Crystal & Symmetry & System & Method & Remark & Result & lab value \\
\hline
AlNiTcTi & F$\bar{4}$3m, No. 216 & - & PET-OMat-S (machine-learned potential) & - & average volume per atom 13.6 Å³/atom & - \\
Eu$_{4}$As$_{2}$O & I4/mmm, No. 139 & - & HSE06 hybrid DFT & - & average volume per atom 26.7 Å³/atom & volume = 26.57 Å³/atom (diffraction) \\
SnO2 & P42/nmc & - & rigid-ion Morse (force field) & - & average volume per atom 11.8 Å³/atom & SnO2 (P42/mnm): volume = 11.97 Å³/atom (diffraction) \\
SnCu$_{2}$Hf$_{2}$SiP$_{2}$ & P$\bar{4}$m2, No. 115 & - & PET-MAD-S 1.6 (machine-learned potential) & - & formation enthalpy -0.56 eV per atom & - \\
AlIrBe$_{4}$ & F$\bar{4}$3m, No. 216 & - & HSE06 hybrid DFT & - & photon energy at which the absorption coefficient reaches 10 μm⁻¹ 1.649 eV; optical reflectivity at a wavelength of 589 nm 39.84 %; n(589 nm) 4.331; extinction coefficient k at 589 nm 0.614; n(193 nm) 2.717; extinction coefficient k at 193 nm 2.154 & - \\
CdMgS$_{2}$ & I$\bar{4}$2d, No. 122 & - & PBEsol+D3 & - & hole conductivity effective mass (directional harmonic mean) 0.663 m0 & - \\
Co$_{2}$WRu & Pmm2, No. 25 & (1,1) superlattice & PET-OMat-S (machine-learned potential) & - & bulk modulus B$_{0}$ 260 GPa & - \\
Cu$_{3}$C & R$\bar{3}$c, No. 167 & - & r2SCAN meta-GGA & - & ρ$_{calc}$ 7.528 g/cc; mean nearest-neighbour (NN) spacing 1.946 Å; unit cell dimension a 4.609 Å; cell length c 14.58 Å; average nearest-neighbor distance around Cu (CN = 2) 1.946 Å & - \\
PbTlSeBr & R3m & - & MVS & - & electron band mass 0.44 m0 & - \\
ZrHfI$_{4}$Cl$_{2}$ & Pm, No. 6 & (2,2) superlattice & r2SCAN+D3(BJ) & - & average volume per atom 35.6 Å³/atom & - \\
Mo3WS4Se4 & Pm & - & r2SCANh & - & calculated energy band gap 1.51 eV & - \\
PdTiGe & Pnma, No. 62 & - & PBEsol+DMFT & - & maximum long-time d-shell magnetic moment in the paramagnetic phase 0.079 Bohr magnetons; highest instantaneous on-site magnetic moment of the d electrons 1.632 Bohr magnetons; quasiparticle mass enhancement 1/Z 1.173 & - \\
lautite (CuAsS) & - & - & HSE06 hybrid DFT & doubtful & calculated energy band gap 0.62 eV & - \\
BiSrHg$_{4}$As & R3m, No. 160 & (1,1) superlattice & MS-B86bl & doubtful: it includes the strain energy of another functional's geometry & formation enthalpy -0.24 eV per atom & - \\
CuAgIn2Te4 & Pm & superlattice, 1/1 stacking & r2SCAN+rVV10 & - & formation enthalpy -0.27 eV per atom & - \\
Zr4RhCu & Cmmm & - & DFT (PBEsol) & - & formation enthalpy -0.36 eV per atom & - \\
CrP & P63/mmc & - & DFT (PBEsol) & - & average volume per atom 11.9 Å³/atom & CrP (Pnma): volume = 12.47 Å³/atom (diffraction) \\
SnNiSb$_{2}$ & P3m1, No. 156 & - & TASK & - & D(E) averaged from about 0.4 eV below to about 0.4 eV above E$_{F}$ 0.528 states/eV per atom & - \\
RbTlF2 & Amm2 & 3 + 3 superlattice & r2SCAN+rVV10 & - & ρ$_{calc}$ 6.369 g/cc; mean nearest-neighbour (NN) spacing 2.577 Å; unit cell dimension a 4.035 Å; unit-cell parameter b 3.659 Å; cell length c 34.73 Å; average nearest-neighbor distance around Tl (CN = 5) 2.702 Å & - \\
Pd$_{2}$NbTa & Pmma, No. 51 & (1,1) superlattice & DFT-LDA & - & D(E) averaged from about 0.4 eV below to about 0.4 eV above E$_{F}$ 0.683 states/eV per atom & - \\
BeMgCdSSe2 & Pmn21 & 2 + 2 superlattice & evGW0@PBEsol & - & calculated energy band gap 2.95 eV & - \\
CsAuHgTeSe & Pmma & 2 + 2 superlattice & r2SCAN meta-GGA & - & formation enthalpy -0.61 eV per atom & - \\
Ti$_{4}$GeB$_{2}$P & P$\bar{6}$m2, No. 187 & - & v2-sregTM & - & D(E) averaged from about 0.4 eV below to about 0.4 eV above E$_{F}$ 0.462 states/eV per atom & - \\
HfSSe & - & 2D form & DFT-LDA & doubtful & EA 5.25 eV & - \\
Ni$_{4}$Co$_{4}$N & Pmm2, No. 25 & (2,2) superlattice & HSE06 hybrid DFT & - & D(E) averaged from about 0.4 eV below to about 0.4 eV above E$_{F}$ 0.238 states/eV per atom; near-E$_{F}$ spin polarization -4.86 %; largest atomic spin magnetic moment 2.005 Bohr magnetons & - \\
GaAlPd$_{2}$ & P4/mmm, No. 123 & (1,1) superlattice & rev-vdW-DF2 & - & Debye temperature from elastic constants 257.7 K & - \\
RuSi$_{2}$ & P4/mmm, No. 123 & - & DFT-LDA & - & D(E) averaged from about 0.4 eV below to about 0.4 eV above E$_{F}$ 0.294 states/eV per atom & - \\
Ag$_{2}$BrI & - & 2D form & rev-vdW-DF2 & doubtful & valence band maximum below the vacuum level 6.21 eV & - \\
GaGd$_{3}$O & Pm$\bar{3}$m, No. 221 & - & HSE06 hybrid DFT & doubtful: the run may have ended in a false, metastable or unconverged electronic or spin state & D(E) averaged from about 0.4 eV below to about 0.4 eV above E$_{F}$ 0.433 states/eV per atom; near-E$_{F}$ spin polarization 29.36 %; largest atomic spin magnetic moment 7.012 Bohr magnetons & - \\
W2C & Pbcn & - & MS2 & - & D(E) averaged from about 0.4 eV below to about 0.4 eV above E$_{F}$ 0.478 states/eV per atom & - \\
HfPdNiAl & F-43m & - & DFT (PBEsol) & - & average volume per atom 14.9 Å³/atom & - \\
Hg2ZnCdS4 & Cm & 1 + 1 superlattice & TASK & - & calculated energy band gap 1.44 eV & - \\